{"formula": "YCo2B6", "sg": "Immm", "xc": "DFT-r2SCAN", "ΔHf [eV atom⁻¹]": -0.45}
{"formula": "antifluorite Rb2Se", "sg": "Fm-3m", "xc": "DFT-r2SCAN", "net spin moment [μB per atom]": 0.00}
{"formula": "Pd2YAs2", "sg": "I4/mmm, tetragonal", "xc": "DFT-r2SCAN", "density ρ [g/cc]": 8.12, "energy relative to competing phases [meV/atom]": 103, "cohesion energy [eV atom⁻¹]": 4.46, "electronic density of states at the Fermi level N(EF) [per eV per atom]": 0.26}
{"formula": "Pd6NpSr2", "sg": "P-3m1, trigonal", "xc": "DFT-PBE", "volume [Å3/atom]": 20.2}
{"formula": "LiAlS2", "sg": "I-42d", "case": "start: HSE06", "xc": "G₀W₀@HSE06", "lowest direct QP gap from one-shot GW starting from HSE06 [eV]": 5.73, "G0W0 offset of the lowest direct gap above the band gap (HSE06 starting point) [eV]": 0.00}
{"formula": "InBaLiSb2", "sg": "I-4m2, tetragonal", "case": "element: Ba", "xc": "PBEsol, harmonic", "Ba RMS thermal displacement per Cartesian direction at 298 K from PBEsol [Å]": 0.144}
{"formula": "BeSiO3", "sg": "Cc", "case": "no spin", "xc": "DFT-r2SCAN", "shear modulus [GPa]": 47, "Young's modulus of elasticity [GPa]": 121}
{"formula": "Mn5As2Se2", "sg": "Pccm, orthorhombic", "xc": "DFT-r2SCAN", "net spin moment [μB per atom]": 0.00}
{"formula": "LaRbF4", "sg": "I4_1/amd, tetragonal", "xc": "DFT-r2SCAN", "volume [Å3/atom]": 18.1, "experiment": "LaRbF4 (Pnma): volume = 16.84 Å³/atom (295 K, diffraction)"}
{"formula": "AlTiRh2", "sg": "Fm-3m, cubic", "xc": "DFT-r2SCAN", "volume [Å3/atom]": 14.0}
{"formula": "BiHf2S", "sg": "P-3m1, trigonal", "xc": "r²SCAN+rVV10", "net spin moment [μB per atom]": 0.00}
{"formula": "Cu2OCl2", "sg": "Fddd, orthorhombic", "xc": "DFT-r2SCAN", "volume [Å3/atom]": 17.8, "experiment": "volume = 17.32 Å³/atom (293 K, diffraction)"}
{"formula": "VTlCs2F6", "sg": "Fm-3m, cubic", "case": "bands: r2scan", "xc": "DFT-r2SCAN", "bandwidth W of the frontier d states [eV]": 0.08, "t_max (frontier d bands) [eV]": 0.008, "on-site energy spread within the frontier d manifold [eV]": 0.00}
{"formula": "ScAgS2", "sg": "R3m, rhombohedral", "xc": "DD-r²SCANH with spin-orbit coupling", "calculated VBM–CBM gap [eV]": 2.35}
{"formula": "Ni4Li3O8", "sg": "P-1, triclinic", "xc": "r²SCAN+U", "remark": "the magnetic order is undecided", "maximum magnetic moment on an individual atom [μ_B]": 0.98, "spontaneous magnetization [T]": 0.09, "energy gain of the FM state over the most stable alternative spin configuration [meV per magnetic atom]": -3}
{"formula": "HfLuSbO6", "sg": "P2, monoclinic", "xc": "an optimally tuned hybrid (PBE-based, with a spin-orbit correction)", "calculated Eg^dir − Eg (optimally tuned hybrid) [eV]": 0.00}
{"formula": "lithium metaaluminate (LiAlO2)", "sg": "Cccm, orthorhombic", "xc": "DFT-r2SCAN", "net spin moment [μB per atom]": 0.00}
{"formula": "dipotassium hexachlorotungstate (K2WCl6)", "sg": "I4/m, tetragonal", "xc": "r²SCAN+rVV10", "ΔHf [eV atom⁻¹]": -1.70, "experiment": "K2WCl6 (Fm-3m): formation enthalpy = -1380 kJ/mol (single crystal, 298 K)"}
{"formula": "VTlI3", "sg": "P6_3/mmc, hexagonal", "xc": "r²SCAN+U+rVV10", "volume [Å3/atom]": 35.5}
{"formula": "Ga4Ba3O9", "sg": "C2, monoclinic", "xc": "DFT-r2SCAN", "volume [Å3/atom]": 17.6}
{"formula": "Pt3RhEu4", "sg": "Pmm2, orthorhombic", "xc": "DFT-r2SCAN", "volume [Å3/atom]": 23.9}
{"formula": "cubic perovskite potassium trifluoroberyllate", "xc": "DFT-HSE06", "ΔHf [eV atom⁻¹]": -2.93}
{"formula": "ZnCuYLi", "sg": "P4/nmm, tetragonal", "xc": "DFT-r2SCAN", "net spin moment [μB per atom]": 0.00}
{"formula": "Re2YSi2C", "sg": "P4/mmm, tetragonal", "xc": "DFT-r2SCAN", "ΔHf [eV atom⁻¹]": -0.39}
{"formula": "NaOH", "sg": "Pnma", "xc": "DFT-PBE", "volume [Å3/atom]": 12.9, "experiment": "NaOH (P21/m): volume = 10.98 Å³/atom (diffraction)"}
{"formula": "VRb2O3", "sg": "Cmcm, orthorhombic", "xc": "r²SCAN+U", "density ρ [g/cc]": 4.39}
{"formula": "LiFeS2", "sg": "P3m1", "xc": "DFT-r2SCAN", "ΔHf [eV atom⁻¹]": -0.82}
{"formula": "Sn4Au5Mn4", "sg": "P-43m, cubic", "xc": "DFT-r2SCAN", "volume [Å3/atom]": 20.6}
{"formula": "AgTaSe3", "sg": "Pnma", "xc": "DFT-HSE06", "calculated direct gap Eg^dir [eV]": 0.81}
{"formula": "Ac3NS3", "sg": "R3c, rhombohedral", "xc": "DFT-r2SCAN", "volume [Å3/atom]": 26.9}
{"formula": "HS2O3Cl3", "sg": "P1, triclinic", "xc": "r²SCAN+D4", "ΔHf [eV atom⁻¹]": -0.61}
{"formula": "MnKSbF6", "sg": "C2/m, monoclinic", "xc": "r²SCAN+rVV10", "volume [Å3/atom]": 17.8}